In the lab, V3S4 (P63/m) shows a volume of 16.91 Å³/atom (170 K, diffraction). When V3S4 (P63/m) is calculated with r2SCAN, the volume is 18 Å³/atom. When monoclinic Sc₄Hf₃S₁₂ (C2/m) is calculated with r²SCAN+rVV10, the volume is 22 Å³/atom. As measured, GaSe (P63/mmc) has a volume of 24.13 Å³/atom (diffraction). We ran HSE06+D3 on 2H β-gallium selenide and found that its volume is 24 Å³/atom. We ran r2SCAN on hexagonal WTc₃C₂ (P-6m2) and found that its volume is 12 Å³/atom. We ran r2SCAN on monoclinic Nb₇SeS (C2/m) and found that its volume is 18 Å³/atom. When orthorhombic Ca₇GeTe₈F₄₈ (Imm2) is calculated with r2SCAN, the volume is 19 Å³/atom. When rhombohedral Y₁₅CuTi₁₅WO₅₆ (R-3m) is calculated with r2SCAN, the volume is 12 Å³/atom. When tetragonal Ti₂CO (P4/mmm) is calculated with r2SCAN, the volume is 10 Å³/atom. We ran r²SCANh on triclinic Ba₂₃SnMo₈O₄₈ (P1) and found that its volume is 16 Å³/atom. We ran r²SCAN+rVV10 on orthorhombic Li₃AlSb₂ (Cmce) and found that its volume is 22 Å³/atom. When orthorhombic Cs₂In₂SiP₄ (Ibam) is calculated with r²SCAN+rVV10, the volume is 28 Å³/atom. When orthorhombic BaSrGeO₄ (P2₁2₁2₁) is calculated with r2SCAN, the volume is 16 Å³/atom. When monoclinic ZrTi₄MoO₁₃ (C2/m) is calculated with r²SCAN+rVV10, the volume is 12 Å³/atom. We ran r2SCAN on BaAgF6 (R-3m) and found that its volume is 15 Å³/atom. When NbFeAl2 (Pbam) is calculated with r2SCAN, the volume is 15 Å³/atom. When triclinic La₃ThTi₂V₂O₁₂ (P1) is calculated with r2SCAN, the volume is 12 Å³/atom. We ran r2SCAN on tetragonal LiFeIr₂ (I4/mmm) (no spin) and found that its volume is 12 Å³/atom. We ran r2SCAN on cubic NaCu₃Mn₄O₁₂ (Im-3) and found that its volume is 9 Å³/atom. We ran r2SCAN on NaLaYAl7C7 (P3m1) and found that its volume is 13 Å³/atom. When monoclinic Li₂VO₃(OH) (P2₁) is calculated with r²SCAN+rVV10, the volume is 10 Å³/atom. When hexagonal Na₃Ti₈B₁₈ (P-6m2) is calculated with r²SCAN+rVV10, the volume is 10 Å³/atom. When Zr2FeAl3 (R-3m) is calculated with r2SCAN, the volume is 17 Å³/atom. When hexagonal Zr₂TeI₂ (P6₃/mmc) is calculated with optB86b-vdW, the volume is 28 Å³/atom. We ran r2SCAN on hexagonal Zr₄W₃Mo₃Si₂ (P-6m2) and found that its volume is 18 Å³/atom. Measurements on NiWO4 (P2/c) find a volume of 10.65 Å³/atom (diffraction). We ran r²SCAN+rVV10 on NiWO4 (P2/c) and found that its volume is 10 Å³/atom. We ran r²SCAN+U on Mg3Co2Mn2O8 (C2/m) and found that its volume is 10 Å³/atom. We ran r²SCAN+rVV10 on orthorhombic CsCuTiSeS₂ (Cmc2₁) and found that its volume is 24 Å³/atom. Experimentally, TaGe2 (P6222) has a volume of 15.79 Å³/atom (diffraction). We ran LDA on orthorhombic TaGe₂ (tantalum digermanide) (Pnma) and found that its volume is 16 Å³/atom. We ran r2SCAN on monoclinic PdHf₄As₂Te₄ (P2/m) and found that its volume is 24 Å³/atom. When monoclinic NiAu₃₁Tl₁₅PbSb₄P₂₈ (Pm) is calculated with LDA, the volume is 21 Å³/atom. We ran r2SCAN on hexagonal SmIrIn (P6₃mc) and found that its volume is 22 Å³/atom. We ran r2SCAN on PbBi2V2MoO12 (P-4) and found that its volume is 14 Å³/atom.